Computed values

AuCsIn4RbTl2 (P4/nmm) was studied in r2SCAN+rVV10, where its K0 equals 22 GPa.

Within r2SCAN, La2Be29Si4 (P321) is found to have a K0 of 109 GPa.

Within HSE06, bismuth tungstate (Aea2) is found to have a computed band-gap energy of 3.55 eV.

NaGe10MoTe8Se4 (P3m1) was studied in r2SCAN+rVV10, where its crystal density equals 5.89 g/cm3, its formation energy with respect to competing phases equals 97 meV per atom and its cohesive energy (E_coh) equals 3.44 eV per atom.

intermetallic ScHf3Pt4Sn4 (P-43m) was studied in r2SCAN, where its atomic volume equals 21.4 Å³/atom.

Within r2SCAN, intermetallic PtIn (P2_13) is found to have a shear modulus of 33 GPa and a modulus of elasticity in tension of 93 GPa.

Within DD-r2SCANH with spin-orbit coupling, Cu2Mg7Zn19Te27 (copper magnesium zinc telluride) (Imm2) is found to have a computed band-gap energy of 2.08 eV.

Within r2SCAN+rVV10, intermetallic Na2Pd2In (P-3m1) is found to have a shear modulus of 17 GPa and a modulus of elasticity in tension of 45 GPa.

Ni4Be3Si (R-3m) was studied in r2SCAN, where its atomic volume equals 9.3 Å³/atom.

Within r2SCAN, EuBe3O4 (P-62c) (remark: the magnetic order is undecided) is found to have a maximum on-site magnetic moment of 6.77 μ_B, a magnetisation μ0M of 1.01 T and a ferromagnetic stabilization energy relative to the lowest competing magnetic order of 1 meV per magnetic atom.

Within r2SCAN, intermetallic Pt4Cu3Au12 (R3) is found to have a shear modulus of 31 GPa and a modulus of elasticity in tension of 87 GPa.

AsCa4Li4Sb3 (Pmn2_1) was studied in HSE06, where its computed band-gap energy equals 1.33 eV.

Within HSE06, calcium hydride (P4_2/mnm) is found to have an atomic volume of 15.8 Å³/atom. Experiment gives CaH2 (Pnma) a volume of 11.98 Å³/atom (diffraction).

Cd3Cl4F4Hg (P-3m1) was studied in HSE06+D3, where its computed band-gap energy equals 3.62 eV.

D022 NbPd3 was studied in r2SCAN, where its total magnetic moment per atom equals 0.00 μB/atom.

Within RPBE, the (20-1) surface plane of V7S8 (vanadium sulfide) (C2/m) is found to have an Ead of N using RPBE of -1.02 eV.